First-principles data

Measurements on MgTe (P63mc) find a band gap of 3.49 eV (β, wurtzite, direct). Within DD-RSH-CAM with spin-orbit coupling, wurtzite magnesium telluride (using the r2SCAN-rVV10 relaxed structure) is found to have a calculated VBM–CBM gap of 3.79 eV.
In experiments on CsYZnSe3 (Cmcm), the band gap is 2.41 eV ((010) face, optical). CsYZnSe3 (space group Cmcm) (on the r2SCAN+rVV10 structure) was studied in an optimally tuned hybrid with spin-orbit coupling, where its calculated VBM–CBM gap equals 3.71 eV.
Within PBE0, BiVO₂(SeO₃)₂ (space group P2₁/c, No. 14) (geometry optimized with r2SCAN) is found to have a calculated VBM–CBM gap of 4.20 eV.
In experiments on Pd3P2S8 (P-3m1), the band gap is 2.12 eV. Within DD-RSH-CAM with spin-orbit coupling, palladium thiophosphate (Pd₃P₂S₈) (space group P3̄m1, No. 164) (using the r2SCAN-rVV10 relaxed structure) is found to have a calculated VBM–CBM gap of 3.21 eV.
In experiments on Mg3Bi2 (amorphous), the optical gap is 0.26 eV (film, 85 K, as deposited, unannealed, optical absorption). trigonal magnesium bismuthide was studied in hybrid DFT (HSE06), where its calculated VBM–CBM gap equals 0.20 eV.
In the lab, Ti3O5(OH)2 (layered trititanate, C2/m) shows a band gap of 3.65 eV (nanostructure, UV-vis diffuse reflectance). Ti3O5(OH)2 (space group C2/m) (on the r2SCAN+rVV10 structure) was studied in PBE0, where its calculated VBM–CBM gap equals 5.55 eV.
In experiments on Mg3Al2Si3O12 (Ia-3d), the band gap is 8.7 eV (pyrope, 300 K, normal-incidence specular reflectance). Within DFT (r2SCAN), pyrope (Mg₃Al₂Si₃O₁₂) is found to have a calculated VBM–CBM gap of 6.06 eV.
Measurements on Bi2MoO6 (Pca21) find a band gap of 2.7 eV (direct, approximate). high-temperature monoclinic Bi₂MoO₆ was studied in r2SCANh, where its calculated VBM–CBM gap equals 3.72 eV.